Simulation summary

Within TPSSh, MgCd₃S₂Se₂ (space group R3m) (+3% isotropic strain within the (0001) plane) is found to have a computed electronic band gap of 1.05 eV.
Within r2SCAN meta-GGA, PbGe₂S₃ (space group P2₁/m) (fixed PbGe₂Se₃ cell) (remark: doubtful: it relaxed to a cell whose proportions differ from the given one's by over 8%) is found to have a computed electronic band gap of 0.68 eV.
Na₄MgSi₂Se₆ (space group C2) was studied in LAK, where its computed electronic band gap equals 3.56 eV. Experimentally, it has a band gap of 2.85 eV (UV-vis-NIR diffuse reflectance).
SnSb₂O₆ (space group C2/c) (-0.8% isotropic strain within the (001) plane) was studied in M06-SX, where its computed electronic band gap equals 0.68 eV.
In₂GaAlSb₂As₂ (space group Cm) ([001] axis strained uniaxially by +0.8%) was studied in LAK, where its computed electronic band gap equals 0.53 eV.
CrAg₅ (space group Cmmm) (spin spiral, turn angle 120°) was studied in DFT-LDA, where its computed electronic band gap equals 0.00 eV.
CdZnSSe (space group R3m) was studied in HSE06 hybrid DFT, where its computed electronic band gap equals 1.80 eV. When Cd0.5Zn0.5S0.5Se0.5 (wurtzite, P63mc) is measured, the band gap is 2.45 eV (film, 300 K, optical transmission).
Ag₅Li₃ (space group P4/mmm) (at a pressure of 9 GPa) was studied in HSE06 hybrid DFT, where its computed electronic band gap equals 0.00 eV.
TaReTe₄ (space group Pmmn) was studied in HSEsol, where its computed electronic band gap equals 0.95 eV.
Within HSE06 hybrid DFT, Cd₃SeTe₂ (space group P3̄m1) is found to have a computed electronic band gap of 0.00 eV.
Within r2SCAN+D3(BJ), TiPtSe₂Te₂ (space group P3m1) ([11̄00] axis strained uniaxially by +3%) is found to have a computed electronic band gap of 0.00 eV.
BaSnF₆ (barium hexafluorostannate) (space group Fm3̄m) (+1.6% biaxial strain parallel to (111), zero out-of-plane strain) was studied in HSE06 hybrid DFT, where its computed electronic band gap equals 8.00 eV.